Computed values

| Crystal | Space group | System | Theory | Calculated band gap [eV] | expt. |
|---|---|---|---|---|---|
| NaCdAsO4 | I-4 | lattice parameters set to NaZnAsO4 values | r2SCAN+D4 | 3.06 | - |
| Li2PbGeS4 | I-42m | - | DD-r2SCANH | 3.47 | band gap 2.41 eV |